DFT results

## CsCl-type AuZn
MACE-MPA-0 (machine-learned potential) results
remark: without LO-TO splitting
ω_max(Γ): 125 cm^-1

## Ga3AlN3P [P3m1]
HSE06 results
lowest zone-centre optic mode frequency (negative when imaginary): 86.91 cm^-1

## Sc2TeS [R-3m], using the Y2TeS cell parameters
PBEsol results
average DOS within approximately ±0.2 eV of the Fermi level: 0.534 states/eV per atom
Fermi velocity averaged over the Fermi surface: 2.375 10⁵ m/s
polarization-averaged intraband plasma energy: 1.630 eV
Drude plasma frequency for light polarized in the basal plane: 1.926 eV
ρ × λ (directional average): 61.36 10⁻¹⁶ Ω m²
ρ0λ within the basal plane: 44.13 10⁻¹⁶ Ω m²

## scheelite-type BaWO4, under biaxial strain of -2% in the (001) plane
LMBJ results
computed energy band gap: 5.8 eV

## ZrAlSe [P4/nmm]
LDA results
computed energy band gap: 0.0 eV

## InAlS3 [R3c], -4.5% uniaxial strain along [0001], other dimensions held
HSE06 results
computed energy band gap: 2.9 eV

## CuS [Fm-3m]
HSE06 results
volume per atom: 14 Å3/atom
observed: CuS (P63/mmc): volume = 17.04 Å³/atom (diffraction)

## Zr4AuIn3 [P4/mmm]
vdW-DF2 results
average DOS within approximately ±0.2 eV of the Fermi level: 0.749 states/eV per atom

## zinc-blende BeTe, applied [110]–[001] shear of +1.12%
r2SCAN results
average distance from each atom to its closest neighbor: 2.445 angstrom
shortest Te nearest-neighbour distance: 2.445 angstrom
d_max from Te to its first coordination shell: 2.459 angstrom

## BaLi2AgZn [I4mm]
PBEsol results
lowest zone-centre optic mode frequency (negative when imaginary): 80.73 cm^-1

## YNiSiN [P4/nmm]
r2SCAN results
ΔEf: -1.3 eV/atom

## Ti2Ge3C5 [P3m1]
PET-MAD-S 1.6 (machine-learned potential) results
ΔEf: 0.1 eV/atom

## Cu3SbSe4 [P-43m]
r2SCAN results
remark: doubtful; metallic, and in good metals electrons carry most of the heat; the lattice part leaves out scattering by electrons, so may be too high
isotropic average of the lattice thermal conductivity tensor at 300 K: 4.938 W/mK
Tr(κL)/3 at 300 K with zero isotopic mass variance: 4.983 W/mK
observed: Cu3SbSe4 (stannite type, I-42m): thermal conductivity = 3 W/(m K) (298 K)

## Rb2AgZrOF5 [I4mm], using the Rb2NaZrOF5 cell parameters
PBEsol results
lowest zone-centre optic mode frequency (negative when imaginary): -94.32 cm^-1
relative permittivity εr (electronic contribution, averaged over directions): 2.786
zero-frequency electronic refractive index (directional average): 1.669
refractive index difference ne − no: 0.096

## K2Li2SSe [P4mm]
PET-OMAD-S (machine-learned potential) results
volume per atom: 22 Å3/atom

## NbMo2Al [Ama2], using the WMo2Al cell parameters
PBEsol results
average DOS within approximately ±0.2 eV of the Fermi level: 0.661 states/eV per atom